DFT results

## In₂Ni₃S₂ (space group R3̄m)
PBEsol results
cell volume per atom: 15.6 Å³ per atom

## BAl₂As₂Sb (space group I4̄m2)
PBE results
cell volume per atom: 22.1 Å³ per atom

## ω-Ti
AM05 results
cell volume per atom: 16.5 Å³ per atom
measured: Ti (P63/mmc): volume = 17.64 Å³/atom (diffraction)

## defect chalcopyrite Ga₂ZnS₄ (space group I4̄)
PET-OMAD-S (machine-learned potential) results
cell volume per atom: 20.4 Å³ per atom

## ordered Rb₀.₂₅Li₀.₇₅I (space group Pm3̄m)
rev-vdW-DF2 results
cell volume per atom: 35.2 Å³ per atom

## fcc Ru
optB86b-vdW results
cell volume per atom: 13.6 Å³ per atom
measured: Ru (P63/mmc): volume = 13.55 Å³/atom (diffraction)

## Ga₂La (space group P6/mmm)
PBEsol results
cell volume per atom: 23.1 Å³ per atom
measured: volume = 23.71 Å³/atom (diffraction)

## rock-salt SrO (space group Fm3̄m), biaxial ε_∥ = +1%, (111) plane
PBEsol results
cell volume per atom: 17.1 Å³ per atom
measured: unstrained SrO (Fm-3m): volume = 17.01 Å³/atom (diffraction)

## 2H-SiC (space group P63mc), +1% biaxial strain in the (0001) plane
PBE results
cell volume per atom: 10.7 Å³ per atom
measured: unstrained SiC (P63mc): volume = 10.34 Å³/atom (diffraction)

## ordered Sn₀.₂₅Si₀.₇₅ (space group R3m)
LDA results
cell volume per atom: 22.6 Å³ per atom

## MoHfC (space group P3m1)
PBE results
cell volume per atom: 14.2 Å³ per atom

## HfSiC₂ (space group P4̄m2), biaxial ε_∥ = +2%, (001) plane
r2SCAN results
cell volume per atom: 13.3 Å³ per atom

## rock-salt MgS (space group Fm-3m)
PBEsol results
cell volume per atom: 17.4 Å³ per atom
measured: volume = 17.61 Å³/atom (diffraction)

## NbWC2 (space group P-6m2)
PBEsol results
cell volume per atom: 10.8 Å³ per atom

## ordered Sc₀.₅In₀.₅N (space group P4̄m2), biaxial ε_∥ = +1%, (001) plane
PBEsol results
cell volume per atom: 14.8 Å³ per atom

## delafossite CuScO2 (space group R-3m)
PET-OMat-S (machine-learned potential) results
cell volume per atom: 13.1 Å³ per atom
measured: volume = 12.75 Å³/atom (diffraction)